- Zn5S3Se2 [R3m]: HSE06+D3(BJ) calculated largest eigenvalue gap in the neighborhood of the Fermi level 2.639 eV, calculated E_LUMO − E_HOMO 2.639 eV
- GeO2 (germanium oxide) [C2], antimony atom occupying a germanium lattice site (site 2 of 3), 1 out of 8: HSE06@PBE calculated largest eigenvalue gap in the neighborhood of the Fermi level 1.972 eV, calculated E_LUMO − E_HOMO 1.565 eV, M_tot per cell 1 Bohr magnetons, maximum local spin moment 0.186 Bohr magnetons; vs experiment: undoped GeO2 (rutile, P42/mnm): band gap = 4.68 eV
- SiO2 (silicon dioxide) [P3_121], neutral hydrogen interstitial, simulation box of 27 atoms: HSE06@PBE calculated largest eigenvalue gap in the neighborhood of the Fermi level 4.351 eV, calculated E_LUMO − E_HOMO 2.183 eV, M_tot per cell 1 Bohr magnetons, maximum local spin moment 0.183 Bohr magnetons; vs experiment: undoped SiO2 (quartz, P3121): band gap = 9.0 eV (approximate)
- defect chalcopyrite ZnGa2S4 [I-4]: HSE06@PBE calculated largest eigenvalue gap in the neighborhood of the Fermi level 3.465 eV, calculated E_LUMO − E_HOMO 3.465 eV
- alpha-Si3N4 [P31c]: PBE+D4 calculated largest eigenvalue gap in the neighborhood of the Fermi level 4.747 eV, calculated E_LUMO − E_HOMO 4.747 eV; vs experiment: optical gap = 5.6 eV (powder, diffuse reflectance edge)
- indium gallium oxide InGaO3 [R32], neutral gallium-on-indium antisite, simulation box of 40 atoms: GGA-PBE calculated largest eigenvalue gap in the neighborhood of the Fermi level 1.420 eV, calculated E_LUMO − E_HOMO 1.420 eV; vs experiment: undoped InGaO3 (β-Ga2O3 type, C2/m): band gap = 3.3 eV (approximate)
- MoTe2 (molybdenum(IV) telluride), neutral missing molybdenum atom in a sheet, simulation box of 36 atoms: LDA calculated largest eigenvalue gap in the neighborhood of the Fermi level 0.482 eV, calculated E_LUMO − E_HOMO 0.000 eV
- Zn2TeSe [P-4m2], chlorine atom occupying a selenium lattice site, 1 out of 8: r²SCAN calculated largest eigenvalue gap in the neighborhood of the Fermi level 1.426 eV, calculated E_LUMO − E_HOMO 0.000 eV; vs experiment: undoped ZnSe0.5Te0.5 (alloy, F-43m): band gap = 2.12 eV
- bixbyite yttrium(III) oxide, lanthanum atom occupying an yttrium lattice site (site 2 of 2), 1 out of 16: HSE06@PBE calculated largest eigenvalue gap in the neighborhood of the Fermi level 5.633 eV, calculated E_LUMO − E_HOMO 5.633 eV; vs experiment: undoped Y2O3 (Ia-3): band gap = 5.7 eV
- trigonal Se [P3221]: SCAN calculated largest eigenvalue gap in the neighborhood of the Fermi level 0.662 eV, calculated E_LUMO − E_HOMO 0.662 eV; vs experiment: band gap = 1.77 eV (hexagonal)
- Al3B5N8 [Cm], neutral B vacancy (site 4 of 5), 32-atom cell: GGA-PBEsol calculated largest eigenvalue gap in the neighborhood of the Fermi level 2.062 eV, calculated E_LUMO − E_HOMO 0.000 eV
- zircon-type yttrium orthoarsenate [I4_1/amd]: HSE calculated largest eigenvalue gap in the neighborhood of the Fermi level 5.675 eV, calculated E_LUMO − E_HOMO 5.675 eV